First-principles data

Calculations on O6SeTe (space group P6/mmm, No. 191) with PET-OMAD-S (machine-learned potential) yield a lowest optical phonon at the zone centre (negative if imaginary) of -201.8 cm⁻¹.
Calculations on Ga-I (+1% biaxial strain in the (100) plane) with PBEsol yield a mean Fermi velocity of 7.974 10⁵ m/s.
Calculations on galena (PbS) (space group Fm-3m) (+1.2% uniaxial strain along [001]) with LDA+SOC (remark: doubtful: the gap is so narrow that the bands may be crossed or inverted) yield a calculated band gap of 0.0 eV. In the lab, unstrained PbS (NaCl type, Fm-3m) shows a band gap of 0.42 eV (300 K, direct).
With LDA, we obtain for TaWC2 (space group R-3m) a lattice constant a of 3.086 Å, a lattice constant c of 15.08 Å, a density of 15.57 g/cm³ and a mean distance to the nearest neighbour of 2.174 Å.
Calculations on Al4As4GaP (space group R3m, No. 160) (+2% biaxial strain in the (0001) plane) with r2SCAN yield an energy relative to the unstrained cell of 9.617 meV/atom and a mean in-plane stress, positive in tension of 3.330 GPa.
Calculations on GeMnPt (space group P4_2/mmc, No. 131) with MACE-MPA-0 (machine-learned potential) yield a shear modulus (Hill average) of 24.48 GPa, a Young's modulus (Hill average) of 68.81 GPa, an elastic constant C11 of 146.1 GPa, an elastic constant C12 of 89.34 GPa, an elastic constant C13 of 119.2 GPa and an elastic constant C33 of 175.2 GPa.
Calculations on TiZr2 (space group P6_3/mmc, No. 194) with LDA yield a density of states within about 0.4 eV of the Fermi level of 2.074 states/eV per atom, a spin polarisation near the Fermi level of -1.10 % and a largest spin moment on one atom of 0.257 μB.
Calculations on GeNi2Si3Ti2 (space group Pm, No. 6) with PBE yield a volume of 14 Å³/atom.
With HSE06, we obtain for CuGaW2O8 (space group P2) (+1.5% shear strain between [001] and [010]) a calculated band gap of 1.4 eV.
Calculations on a sheet of Pb2SSe (+1% uniaxial strain along a shortest lattice vector) with LDA yield an energy relative to the unstrained cell of 0.645 meV/atom and a uniaxial stress, positive in tension of 0.419 N/m.
With CHGNet 0.3.0 (machine-learned potential), we obtain for AlLu2O6Sc (space group I4/m, No. 87) (at 16 GPa) a volume of 10 Å³/atom.
With LDA, we obtain for Co6NbTa (space group P4/mmm, No. 123) (-1.2% biaxial strain in the (100) plane) a calculated band gap of 0.0 eV.
Calculations on GaN (-2% uniaxial strain along [0001]) with PBE yield an energy relative to the unstrained cell of 4.907 meV/atom and a uniaxial stress, positive in tension of -6.641 GPa.
With spline MEAM (force field), we obtain for hexagonal diamond Si (-1% biaxial strain in the (10-10) plane) (remark: without LO-TO splitting) a highest zone-center phonon of 522 cm-1. When unstrained Si (4-layer polytype, P63/mmc) is measured, the highest zone-centre phonon is 516 cm⁻¹ (powder, Raman at room temperature).
With PBEsol, we obtain for NbWAl10 (space group R-3) (-2% uniaxial strain along [0001]) a density of states within about 0.4 eV of the Fermi level of 0.205 states/eV per atom, an energy relative to the unstrained cell of 5.111 meV/atom and a uniaxial stress, positive in tension of -5.275 GPa.
With PBEsol, we obtain for Mo5N8W3 (space group P-6m2, No. 187) (at 4 GPa) a volume of 10 Å³/atom.